Au3La3Sb4 (I-43d)
functional: DD-r2SCANH
computed maximum bandgap in the neighbourhood of the Fermi energy: 0.970 eV
computed HOMO-LUMO energy gap ΔE_HL: 0.970 eV
lab value: band gap = 0.15 eV (polycrystal, optical reflectivity)

Ca3V2O8 (C2/m)
functional: HSEsol
computed maximum bandgap in the neighbourhood of the Fermi energy: 4.997 eV
computed HOMO-LUMO energy gap ΔE_HL: 4.997 eV
lab value: Ca3V2O8 (R3c): optical gap = 3.55 eV (powder, UV-vis diffuse reflectance onset)

BeI4Zn (I222), In replacing Zn, 1 of 8 replaced
functional: HSE06+D3
computed maximum bandgap in the neighbourhood of the Fermi energy: 1.826 eV
computed HOMO-LUMO energy gap ΔE_HL: 0.925 eV
total spin moment m_s of the cell: 1 μ_B
largest local spin magnetic moment μ_spin: 0.314 μ_B

AgCsS3Te (P21/c), Cd replacing Ag, 1 of 4 replaced
functional: DFT-HSE06
remark: doubtful
computed maximum bandgap in the neighbourhood of the Fermi energy: 1.790 eV
total spin moment m_s of the cell: 1 μ_B
lab value: undoped AgCsS3Te (β-KAgTeS3 type): band gap = 2.4 eV

GeNiO4Zn (Cmcm)
functional: DFT-HSE06
remark: not the ground state
computed maximum bandgap in the neighbourhood of the Fermi energy: 3.454 eV
computed HOMO-LUMO energy gap ΔE_HL: 3.454 eV
largest local spin magnetic moment μ_spin: 1.763 μ_B

BiCl6CsMn (P312), neutral Cl-site vacancy, 27 atoms per supercell
functional: DFT-PBEsol
computed maximum bandgap in the neighbourhood of the Fermi energy: 0.914 eV
computed HOMO-LUMO energy gap ΔE_HL: 0.914 eV

ZnTe (F-43m)
functional: DFT-HSE06
computed maximum bandgap in the neighbourhood of the Fermi energy: 2.154 eV
computed HOMO-LUMO energy gap ΔE_HL: 2.154 eV
lab value: band gap = 2.28 eV (cubic, 300 K, direct)

Se4SnZr, freestanding sheet
functional: HISS
computed maximum bandgap in the neighbourhood of the Fermi energy: 1.873 eV
computed HOMO-LUMO energy gap ΔE_HL: 1.873 eV